Computed values

PBEsol predicts that orthorhombic TiNb (#65) (biaxially strained by +3% in the (010) plane) has a V/N of 17.4 Å³ per atom.
PBE gives rhombohedral In2NP (#160) (biaxially strained by -1% in the (0001) plane) a V/N of 20.7 Å³ per atom.
PET-MAD-S 1.6 (machine-learned potential) gives monoclinic SnSi2 (#8) a V/N of 24.6 Å³ per atom.
PBE+D3(BJ) gives triclinic V2O5 (#2) a V/N of 13.1 Å³ per atom. Measurements on V2O5 (Pmmn) find a volume of 12.65 Å³/atom (diffraction).
SevenNet-0 (machine-learned potential) predicts that MgCdZn2S4 (Cm) has a V/N of 22.4 Å³ per atom.
PET-OMAD-S+D3(BJ) (machine-learned potential) gives triclinic KLi4NbO5 (#2) (biaxially strained by +1.5% in the (001) plane) a V/N of 10.5 Å³ per atom.
MACE-MPA-0 (machine-learned potential) gives tetragonal ordered Mg0.25Hg0.75Se0.25Te0.75 (#123) a V/N of 28.0 Å³ per atom.
PBEsol gives tetragonal Pb2SnHgTe4 (#123) (biaxially strained by +1.5% in the (110) plane) a V/N of 32.1 Å³ per atom.